Computed values

Within LDA, the (100) face of orthorhombic zinc germanium nitride (space group Pna21, #33) (film 8.1 angstroms in thickness) is found to have a mean NN distance of 1.826 angstrom, a geometric slab thickness excluding atomic radii of 6.498 angstrom and a smallest interatomic separation of 1.759 angstrom. A freestanding sheet of Ge4H (outermost H replaced by Br) was studied in PBEsol, where its mean NN distance equals 2.401 angstrom, its vertical height h between the lowest and highest atoms equals 15.26 angstrom and its separation between a replacement atom and the closest atom in the rest of the thin film equals 2.319 angstrom. Within WC, the Au(Cu) (q = 0) defect in Cu3AuMg2 (space group R-3m, #166) (biaxial ε∥ = -0.75% in (0001) ({111} in cubic indices), 24 atoms/cell) is found to have a DOS within ~0.4 eV of EF of 0.373 states/eV per atom. The Ga(Al) defect in wurtzite aluminium phosphide (space group P63mc, #186) (1-in-18 replacement) was studied in RPBE+D3 (remark: doubtful: it includes the strain energy of another functional's geometry), where its ΔE_sub equals 0.47 eV. Within PBE, a sheet of WMo3O12 (space group Cm) (1 layer) (remark: doubtful: it includes the strain energy of another functional's geometry) is found to have an E_f of -1.95 eV atom⁻¹. The V(O) (q = 0) defect in rutile-type osmium dioxide (supercell size: 24 atoms) was studied in LDA, where its DOS within ~0.4 eV of EF equals 0.649 states/eV per atom. The V(Al) (q = 0) defect (site 2 of 3) in AlGaN2 (space group P3m1, #156) (48-atom cell, chemical potentials of the pure elements) was studied in PET-OMat-S (machine-learned potential), where its defect formation energy equals 8.46 eV. Within PBEsol, the Ag(Ca) (q = 0) defect in AgCa (space group Cmcm, #63) (supercell size: 24 atoms) is found to have a DOS within ~0.4 eV of EF of 0.511 states/eV per atom. Ga2AlPSb2 (space group P3m1) was studied in PET-OMAD-S (machine-learned potential), where its E_f equals -0.15 eV atom⁻¹. A freestanding sheet of ZrSSe (space group P-3m1, #164) (2 ML) was studied in rSCAN, where its electron affinity (EA) equals 5.28 eV. Within PBE, the (100) face of PdPtW (space group Imm2, #44) (film 5.5 angstroms in thickness) (remark: doubtful: it includes the strain energy of another functional's geometry) is found to have an E_surf of 2.13 J m⁻². Within PBE, the (11-20) surface of Ga2Al3P4As (space group R3m) (3.9 Å film) is found to have an electron affinity (EA) of 3.72 eV. PtHfS4 (space group C2/m, #12) was studied in PBE+D3(BJ), where its volume per atom equals 20.2 A^3/atom. Within PBE+D3(BJ), the Bi(Te) defect (site 4 of 5) in Pt2HfSeTe5 (space group P3m1, #156) (1-in-20 replacement) is found to have a ΔE_sub of 0.12 eV. The (110) face of RuMoV2 (space group Fm-3m, #225) (film 8.5 angstroms in thickness) was studied in LDA, where its DOS within ~0.2 eV of EF equals 0.876 states/eV per atom. In the lab, SnO2 (P42/mnm) shows a volume of 11.97 Å³/atom (diffraction). rutile stannic oxide (space group P42/mnm, #136) was studied in vdW-DF-cx, where its volume per atom equals 12.7 A^3/atom.